Within r²SCAN+D3(BJ), W2SSeTe2 (space group P3m1) (-1.5% biaxial strain in the (0001) plane) is found to have a lattice constant a of 3.328 angstrom, a unit-cell edge length c of 13.55 angstrom, a density ρ of 9.378 g/cm^3, an avg. NN distance rNN of 2.552 angstrom, a minimum first-shell distance around Te of 2.698 angstrom and a distance from Te to its farthest first-shell neighbor of 2.705 angstrom.

ScMnCo intermetallic (space group Imma) was studied in PBEsol (remark: not the ground state), where its lattice constant a equals 4.552 angstrom, its lattice constant b equals 4.991 angstrom, its unit-cell edge length c equals 6.967 angstrom, its density ρ equals 6.665 g/cm^3 and its avg. NN distance rNN equals 2.477 angstrom.

Sb16Te3 (space group R-3m) (+1% biaxial strain in the (0001) plane) was studied in PBE+D3(BJ), where its lattice constant a equals 4.361 angstrom, its unit-cell edge length c equals 105.4 angstrom, its density ρ equals 6.687 g/cm^3, its avg. NN distance rNN equals 2.972 angstrom, its minimum first-shell distance around Te equals 3.027 angstrom and its distance from Te to its farthest first-shell neighbor equals 3.158 angstrom. When unstrained Sb16Te3 (R-3m) is measured, a = 4.282, c = 108.702 Å (powder, 90 K, diffraction).

Within LDA, the chromium arsenide Cr2As (space group P4/nmm) (-1% biaxial strain in the (001) plane) is found to have a lattice constant a of 3.424 angstrom, a unit-cell edge length c of 6.230 angstrom, a density ρ of 8.136 g/cm^3, an avg. NN distance rNN of 2.400 angstrom, a minimum first-shell distance around Cr of 2.389 angstrom and a distance from Cr to its farthest first-shell neighbor of 2.666 angstrom. As measured, unstrained Cr2As (Cu2Sb type, P4/nmm) has a = 3.62, c = 6.346 Å (X-ray diffraction). As measured, unstrained Cr2As (tetragonal, P4/nmm) has a density of 7.04 g/cm³ (298 K).

Within LDA, Cu2SSe (space group P3m1) (+1.5% biaxial strain in the (0001) plane) is found to have a lattice constant a of 3.842 angstrom, a unit-cell edge length c of 16.52 angstrom, a density ρ of 5.619 g/cm^3, an avg. NN distance rNN of 2.259 angstrom, a minimum first-shell distance around Cu of 2.219 angstrom and a distance from Cu to its farthest first-shell neighbor of 2.352 angstrom.

Within PBE+U, the magnesium iron iridium oxide Mg2FeIrO6 (space group P21/c) is found to have a lattice constant a of 5.139 angstrom, a lattice constant b of 5.307 angstrom, a unit-cell edge length c of 9.127 angstrom and a β (conventional cell) of 123.9 degrees.

Within PBE+U, the cesium nickel zirconium fluoride Cs2Ni3ZrF12 (space group R-3m) is found to have a lattice constant a of 7.447 angstrom and a unit-cell edge length c of 19.19 angstrom.

rock-salt LiI (at 2 GPa) was studied in r²SCAN, where its lattice constant a equals 5.847 angstrom, its density ρ equals 4.448 g/cm^3, its avg. NN distance rNN equals 2.923 angstrom, its minimum first-shell distance around I equals 2.923 angstrom, its distance from I to its farthest first-shell neighbor equals 2.923 angstrom and its volume strain εV equals -7.235 %. Experimentally, LiI (Fm-3m) at ambient pressure has a density of 4.1 g/cm³. Experimentally, LiI (NaCl structure, Fm-3m) at ambient pressure has a = 6.012 Å (298 K).

InGa4AsSb4 (space group R3m) was studied in PBE, where its lattice constant a equals 4.393 angstrom, its unit-cell edge length c equals 53.93 angstrom, its density ρ equals 5.282 g/cm^3 and its avg. NN distance rNN equals 2.655 angstrom.

Within PBE+U, the barium terbium manganese oxide BaTbMn2O6 (space group Cmmm) is found to have a lattice constant a of 7.773 angstrom, a lattice constant b of 7.965 angstrom and a unit-cell edge length c of 7.750 angstrom.

Within PBE, InGaAl2N4 (space group Cm) (+4.5% uniaxial strain along [001]) is found to have a lattice constant a of 12.05 angstrom, a lattice constant b of 3.210 angstrom, a unit-cell edge length c of 11.82 angstrom, a density ρ of 4.909 g/cm^3, an avg. NN distance rNN of 1.952 angstrom and a minimum first-shell distance around Ga of 1.927 angstrom.

Within PBE+D3(BJ), the molybdenum rhenium sulfide Mo3ReS8 (space group Pmm2) (-3% biaxial strain in the (010) plane) is found to have a lattice constant a of 3.038 angstrom, a lattice constant b of 12.20 angstrom, a unit-cell edge length c of 5.285 angstrom, a density ρ of 6.194 g/cm^3, an avg. NN distance rNN of 2.380 angstrom and a minimum first-shell distance around Mo of 2.380 angstrom.

Within r²SCAN, NbTi3Si2Ge2 (space group Pmm2) (+0.8% biaxial strain in the (001) plane) is found to have a lattice constant a of 2.961 angstrom, a lattice constant b of 8.499 angstrom, a unit-cell edge length c of 5.046 angstrom, a density ρ of 5.726 g/cm^3, an avg. NN distance rNN of 2.702 angstrom and a minimum first-shell distance around Si of 2.687 angstrom.

LiBaBi intermetallic (space group P-62m) was studied in PBE, where its lattice constant a equals 8.388 angstrom, its unit-cell edge length c equals 5.077 angstrom, its density ρ equals 5.688 g/cm^3, its avg. NN distance rNN equals 3.340 angstrom, its minimum first-shell distance around Bi equals 3.223 angstrom and its distance from Bi to its farthest first-shell neighbor equals 3.569 angstrom.

Within PBEsol, Co6PdNi intermetallic (space group Pm) (-4.5% biaxial strain in the (001) plane) is found to have a lattice constant a of 4.138 angstrom, a lattice constant b of 2.388 angstrom, a unit-cell edge length c of 8.447 angstrom, a density ρ of 10.46 g/cm^3, an avg. NN distance rNN of 2.378 angstrom and a minimum first-shell distance around Co of 2.367 angstrom.

monoclinic Cu2GeS3 (space group Cc) was studied in PBEsol, where its lattice constant a equals 6.384 angstrom, its lattice constant b equals 11.13 angstrom, its unit-cell edge length c equals 6.417 angstrom, its density ρ equals 4.565 g/cm^3, its avg. NN distance rNN equals 2.239 angstrom and its β (conventional cell) equals 109.2 degrees. In the lab, it shows a = 6.439, b = 11.316, c = 6.416 Å (powder XRD, on the paper's own axes) and a density of 4.36 g/cm³.

the europium iridium palladium silicide Eu2IrPd3Si4 (space group C222) was studied in PBE+U, where its lattice constant a equals 5.981 angstrom, its lattice constant b equals 5.996 angstrom and its unit-cell edge length c equals 10.14 angstrom.

In6Sb5N (space group P31m) (-1.2% biaxial strain in the (0001) plane) was studied in r²SCAN, where its lattice constant a equals 7.583 angstrom, its unit-cell edge length c equals 7.316 angstrom, its density ρ equals 5.979 g/cm^3, its avg. NN distance rNN equals 2.538 angstrom, its minimum first-shell distance around N equals 2.189 angstrom and its distance from N to its farthest first-shell neighbor equals 2.214 angstrom.

Within r²SCAN, Ti2SiGe (space group Immm) is found to have a lattice constant a of 3.650 angstrom, a lattice constant b of 4.424 angstrom, a unit-cell edge length c of 7.551 angstrom, a density ρ of 5.349 g/cm^3 and an avg. NN distance rNN of 2.615 angstrom.

the potassium niobium chloride KNbCl6 (space group P21) was studied in PBE+D3(BJ), where its lattice constant a equals 6.729 angstrom, its lattice constant b equals 10.25 angstrom, its unit-cell edge length c equals 6.729 angstrom, its density ρ equals 2.467 g/cm^3, its avg. NN distance rNN equals 2.474 angstrom and its β (conventional cell) equals 90.02 degrees.

Within r²SCAN, Al2Se3 (space group R3) (+1.5% biaxial strain in the (0001) plane) is found to have a lattice constant a of 6.804 angstrom, a unit-cell edge length c of 19.14 angstrom, a density ρ of 3.776 g/cm^3, an avg. NN distance rNN of 2.355 angstrom, a minimum first-shell distance around Se of 2.283 angstrom and a distance from Se to its farthest first-shell neighbor of 2.713 angstrom. Experimentally, unstrained Al2Se3 (α) has a density of 3.91 g/cm³.

Within PBEsol, the tin zinc telluride SnZnTe2 (space group I4/mcm) is found to have a lattice constant a of 7.567 angstrom, a unit-cell edge length c of 7.286 angstrom, a density ρ of 6.995 g/cm^3 and an avg. NN distance rNN of 3.041 angstrom.

RuCS (space group Pmn21) was studied in PBE, where its lattice constant a equals 2.855 angstrom, its lattice constant b equals 5.440 angstrom, its unit-cell edge length c equals 4.592 angstrom, its density ρ equals 6.759 g/cm^3, its avg. NN distance rNN equals 1.865 angstrom and its minimum first-shell distance around S equals 1.774 angstrom.

Within PBEsol, the copper zinc gallium sulfide CuZn2GaS4 (space group I-42m) (+2% uniaxial strain along [001]) is found to have a lattice constant a of 5.279 angstrom, a unit-cell edge length c of 10.81 angstrom, a density ρ of 4.325 g/cm^3, an avg. NN distance rNN of 2.290 angstrom, a minimum first-shell distance around Ga of 2.295 angstrom and a distance from Ga to its farthest first-shell neighbor of 2.295 angstrom. In experiments on unstrained CuZn2GaS4 (I-42m), a = 5.363, c = 10.587 Å (299 K, diffraction).

An atomically thin sheet of Bi3SbTe6 (+1% uniaxial strain along a shortest lattice vector) was studied in r²SCAN, where its lattice constant a equals 4.412 angstrom, its lattice constant b equals 7.573 angstrom, its avg. NN distance rNN equals 3.061 angstrom, its distance between the outermost atomic planes equals 7.494 angstrom, its minimum first-shell distance around Te equals 2.943 angstrom and its distance from Te to its farthest first-shell neighbor equals 3.307 angstrom.

Within PBE, Co3Pd intermetallic (space group Imm2) (no spin) is found to have a lattice constant a of 2.579 angstrom, a lattice constant b of 8.278 angstrom, a unit-cell edge length c of 4.397 angstrom, a density ρ of 10.02 g/cm^3 and an avg. NN distance rNN of 2.492 angstrom.

Within PBE+U, Rb3PdMnO4 (space group Cmcm) is found to have a lattice constant a of 6.439 angstrom, a lattice constant b of 9.862 angstrom and a unit-cell edge length c of 11.39 angstrom.

the holmium nickel boride Ho2NiB10 (space group Pbam) was studied in PBE, where its lattice constant a equals 5.524 angstrom, its lattice constant b equals 11.07 angstrom and its unit-cell edge length c equals 4.137 angstrom.

the lanthanum rhodium boride LaRh3B (space group Pm-3m) was studied in PBEsol, where its lattice constant a equals 4.224 angstrom, its density ρ equals 10.10 g/cm^3, its avg. NN distance rNN equals 2.287 angstrom, its minimum first-shell distance around B equals 2.112 angstrom and its distance from B to its farthest first-shell neighbor equals 2.112 angstrom. In the lab, it shows a = 4.251 Å (powder).

Within rev-vdW-DF2, ZrPt2Se6 (space group P-3m1) (+2.4% biaxial strain in the (0001) plane) is found to have a lattice constant a of 3.850 angstrom, a unit-cell edge length c of 15.96 angstrom, a density ρ of 7.745 g/cm^3, an avg. NN distance rNN of 2.608 angstrom, a minimum first-shell distance around Pt of 2.549 angstrom and a distance from Pt to its farthest first-shell neighbor of 2.556 angstrom.

Within PBE+D3(BJ), W3SnSe5Te3 (space group Pm) (-4.5% uniaxial strain along [010]) is found to have a lattice constant a of 6.307 angstrom, a lattice constant b of 3.286 angstrom, a unit-cell edge length c of 13.03 angstrom, a density ρ of 8.902 g/cm^3, an avg. NN distance rNN of 2.595 angstrom and a minimum first-shell distance around W of 2.528 angstrom.

Within r²SCAN, MgSc2Ga2 intermetallic (space group P4/mbm) (+0.5% biaxial strain in the (001) plane) is found to have a lattice constant a of 7.225 angstrom, a unit-cell edge length c of 3.823 angstrom, a density ρ of 4.222 g/cm^3, an avg. NN distance rNN of 2.706 angstrom, a minimum first-shell distance around Ga of 2.523 angstrom and a distance from Ga to its farthest first-shell neighbor of 2.904 angstrom. Measurements on unstrained MgSc2Ga2 (P4/mbm) find a = 7.158, c = 3.917 Å (293 K, diffraction).